Calculated properties

Experimentally, unstrained In2O3 (R-3c) has a volume of 12.61 Å³/atom (diffraction).
Task: estimate the DFT (r2SCAN) result for corundum-type diindium trioxide in R-3c ((11-20) biaxial strain, ε = -1.5%).
Answer: volume 13 Å³/atom

Task: estimate the DFT (r2SCAN) result for YSc2AlN4 in R-3m (at 6 GPa).
Answer: volume 11 Å³/atom